Calculated properties

Formula	Space group	Method	Remark	Calculated band-gap energy [eV]	expt.
B2 PdIn	-	r2SCAN	-	0.00	band gap = 0 eV (B2, a metal, no gap)
CuMg₂GaSe₄	I4̄, tetragonal	DD-r2SCANH with spin-orbit coupling	-	2.58	-
Cs₄P₂Se₉	C2/c, monoclinic	r2SCAN	-	1.86	-
Cu2MgSiTe4	I-42m	an optimally tuned hybrid with spin-orbit coupling	-	1.65	-
Y₄CuS₃	Pm3̄m, cubic	HSE06	-	0.00	-
Ag₂HgSiS₄	I4̄2m, tetragonal	r2SCAN+rVV10	-	0.82	-
CdP4	P21/c	evGW0	-	1.10	optical gap = 1.0 eV (monoclinic, polycrystal, 300 K, optical absorption edge)
beta2-Na₂ThF₆	-	HSE06	-	9.07	-
LiNb₂O₅	C2/m, monoclinic	HSE06	-	0.96	-
beta-BiNbO₄	-	HSE06	-	3.85	band gap = 3.36 eV (powder, diffuse reflectance)
Zn₃SeS₂	Cc, monoclinic	HSE06	-	2.99	-
Mg4PdGa2	Cmmm	r2SCAN	-	0.00	-
Tm₅Cd₃	P6₃/mcm, hexagonal	r2SCAN	4f levels left out	0.00	-
Y2TiO5	Pnma	HSE06	-	3.94	-
NaBaSn2	Pnma	r2SCAN+rVV10	-	0.00	-
Ag₂HgSiTe₂Se₂	C2, monoclinic	HSE06	-	0.84	-